Computed values

According to r2SCAN+rVV10, HfNi₄As₄ [C2/m] has a mass density of 9.11 g/cm³, an energy above the convex hull of competing phases of 75 meV atom⁻¹, an energy of cohesion of 4.74 eV atom⁻¹ and a DOS at E_F of 0.45 per eV per atom.
According to r2SCAN+rVV10, Bi2Cu2O5 [C2/m] has a largest atom-resolved magnetic moment of 0.55 μB, a saturation magnetization of 0.00 T and a magnetic energy difference ΔE = E_other − E_FM (lowest-energy other order) of -107 meV per magnetic atom.
According to DFT (r2SCAN), BaLaNbO₅ [Pna2₁] has a formation enthalpy of -3.33 eV atom⁻¹.
At the r2SCAN+U level, TaVO₄ [I4₁md] shows an E(lowest non-altermagnetic order) − E(lowest altermagnetic order) of -33.1 meV per magnetic atom.
At the DFT (r2SCAN) level, the (100) surface of TaCo6Zn [Fm-3m] shows a surface energy γ of 2.33 J/m^2.
At the the learned potential PET-MAD, at its own relaxed structure and not DFT's level, PtTe [Cmcm] shows a volume V after geometry optimisation with a machine-learned force field of 22.06 A^3/atom, a MLIP formation energy (MLIP-relaxed structures) of -0.295 eV atom⁻¹ and an energy relative to competing phases from a machine-learning potential at its own optimized geometries of 95 meV atom⁻¹. As measured, PtTe (P63/mmc) has a volume of 19.93 Å³/atom (diffraction).
According to DFT (r2SCAN), VNiSb [P6₃/mmc] has a bulk modulus of 133 GPa.
According to DFT (r2SCAN), a (001)-oriented surface of Li₃CoH₆ [C2/m] (spin-restricted) has a surface energy γ of 0.48 J/m^2.
According to DFT (PBEsol), Fe₂Al [P3̄m1] has a formation enthalpy of -0.21 eV atom⁻¹.
According to DFT (r2SCAN), CaMgGe2 [P21/m] has a volume of 23.0 A^3/atom.
At the r2SCAN+rVV10 level, IrO₃F [P2₁/c] shows a formation enthalpy of -0.86 eV atom⁻¹.
According to DFT (r2SCAN), Ti₁₁CrGa₆ [P3̄1m] has a volume of 15.8 A^3/atom.
According to DFT (r2SCAN), a (101̄)-oriented surface of ZrTiCr₂Ge₂ [P2₁/m] has a work function φ of 3.73 eV.
According to DFT (r2SCAN), BeH(BH₄) [C222₁] (remark: the crystal is unstable) has a mean reaction energy for full H₂ release of 0.15 eV per molecule.
According to AFQMC on cohesion (against r2SCAN), CsK₂As [Fm3̄m] has a change in cohesive energy on going from DFT to auxiliary-field QMC of -0.01 eV atom⁻¹.
At the r2SCAN+rVV10 level, Co2BPSe6 [P-31m] shows a net magnetic moment μ of 0.00 μB/atom.